First-principles data

TlPbCsCl6 (P312, No. 149), +2% (11-20) biaxial strain by PBEsol => mean electronic relative permittivity 3.032, long-wavelength refractive index (mean over directions) 1.741
Al2MgS4 (P-42m, No. 111) by LDA (remark: without LO-TO splitting) => top optical phonon 492 cm-1
Mn3LiS4F2 (P-3m1, No. 164), +2% strain along [11-20], no Poisson relaxation by rVV10 => density of states within about 0.2 eV of the Fermi level 0.385 states/eV per atom, spin polarisation near the Fermi level 64.47 %, largest spin moment on one atom 3.998 μB, energy relative to the unstrained cell 2.051 meV/atom, uniaxial stress, positive in tension 2.037 GPa
In2MgGeN4 (I-42m, No. 121) by SevenNet-l3i5 (machine-learned potential) => volume 14.0 Å³/atom
ordered CdS0.5Te0.5 (Pmn2_1, No. 31), at 1.5 GPa by PET-OMat-S (machine-learned potential) (remark: without LO-TO splitting) => top optical phonon 266 cm-1
CuCo2Nb3 (P-3m1, No. 164), +2% strain along [11-20], no Poisson relaxation by HSE06 => computed band gap 0.00 eV
Pb2Sn2S3Se (Pmmm, No. 47) by PET-OMat-S (machine-learned potential) => volume 26.8 Å³/atom
Ga2Cu2O5 (R3m, No. 160) by r2SCAN => density of states within about 0.2 eV of the Fermi level 0.277 states/eV per atom, spin polarisation near the Fermi level -99.96 %, largest spin moment on one atom 0.661 μB
ZnSrO2 (Pnma, No. 62), at 8 GPa by r2SCAN => volume 12.8 Å³/atom; vs expt.: ZnSrO2 (Pnma) at ambient pressure: volume = 13.90 Å³/atom (diffraction)
Ca4Pt2FeNiN2 (I4/mmm) by EV93 => density of states within about 0.2 eV of the Fermi level 0.332 states/eV per atom, spin polarisation near the Fermi level 20.63 %, largest spin moment on one atom 2.166 μB
Zn2MgSe2Te (Imm2, No. 44) by optB88-vdW+U => volume 26.2 Å³/atom
SnCuF6 (P-1, No. 2), uniaxial strain ε = -3% along [010] by CHGNet 0.3.0 (machine-learned potential) => lowest optical phonon at the zone centre (negative if imaginary) 81.09 cm⁻¹